At the MS0 level, Zr3NbN (space group Pm-3m) shows an enthalpy of formation of -0.71 eV per atom.
In experiments on C51H33Cl3O4S4 (P1) at ambient pressure, the volume is 11.00 Å³/atom (150 K, diffraction). According to rVV10, C$_{51}$H$_{33}$Cl$_3$O$_4$S$_4$ (space group P1, #1) (at 2 GPa) has a volume per atom of 9.7 Å^3/atom.
At the r2SCAN level, Ru$_3$Pt$_2$Ag (space group Cm, #8) (+1% biaxial strain in the (001) plane, other dimensions held) shows a N(E) within ~0.2 eV of E$_F$ of 1.121 states/eV per atom, a strain energy of 5.176 meV atom⁻¹ and a mean biaxial stress (tension positive) of 5.531 GPa.
At the mTASK level, In$_3$AlP$_2$Sb$_2$ (space group P3m1, #156) shows an onset energy of strong light absorption (abs. coeff. 10/μm) of 2.591 eV, a reflectivity at 589 nm of 29.05 %, a n at 589 nm of 3.325, an optical constant k at λ = 589 nm of 0.200, a n at 193 nm of 1.705 and an optical constant k at λ = 193 nm of 2.399.
According to r2SCAN, ZrTiIr$_6$ (space group Fm$\bar{3}$m, #225) (+0.8% uniaxial strain along [001]) has a ρ of 17.90 g/cc, an average nearest-neighbor distance of 2.758 Å, a shortest Ir–neighbor distance in the first coordination shell of 2.758 Å, a longest center-to-vertex distance in the Ir coordination polyhedron of 2.773 Å and an average transverse strain of -0.264 %.
According to HSE06, Ti6Co5Ir (space group Immm) (+2% uniaxial strain along [010], other dimensions held) has a computed band gap E$_g$ of 0.00 eV.
At the PBEsol level, Ni3CuAl6 (space group P3m1) (+0.75% shear strain between [1-100] and [0001]) shows a N(E) within ~0.2 eV of E$_F$ of 0.235 states/eV per atom, a strain energy of 0.220 meV atom⁻¹ and a shear stress of 0.679 GPa.
At the rVV10 level, Hf$_4$NbS$_8$Te$_2$ (space group P3m1, #156) shows a minimum optical phonon frequency ω$_{min}$ at the Γ point (imaginary modes negative) of 13.00 cm^-1.
At the WC level, C40 WAl$_2$ shows a N(E) within ~0.2 eV of E$_F$ of 0.745 states/eV per atom.
At the r2SCAN level, TiNi$_4$Cu (space group F$\bar{4}$3m, #216) (at 10 GPa) shows a N(E) within ~0.2 eV of E$_F$ of 0.566 states/eV per atom.
At the BEEF-vdW level, Sn$_4$Zn$_4$Te$_3$Se$_5$ (space group Cmm2, #35) (Cmm2 order with 58% unlike pairs) (remark: doubtful: it includes the strain energy of another functional's geometry) shows an enthalpy of formation of -0.37 eV per atom.
At the PBEsol level, Be2Hf (space group P6/mmm) (+0.75% uniaxial strain along [11-20]) shows a volume per atom of 12.9 Å^3/atom.
According to PBEsol, MgCdHg$_4$S$_6$ (space group Cm, #8) has a hole conductivity effective mass (directional harmonic mean) of 0.161 m0.
At the HSE06 level, Y4Hf3Si3O18 (space group Cm) (on the lattice of Y4Hf3Ti3O18) shows a computed smallest direct gap of 5.157 eV.
At the r2SCAN level, RuNiAg$_5$Al (space group Pmm2, #25) shows a N(E) within ~0.2 eV of E$_F$ of 0.476 states/eV per atom, a spin polarization near E$_F$ of -28.75 % and a largest local magnetic moment (spin contribution) of 1.112 Bohr magnetons.
At the PBEsol level, In$_3$GaAl$_2$Sb$_6$ (space group Cm, #8) (Cm order with 67% unlike pairs) shows an enthalpy of formation of -0.08 eV per atom.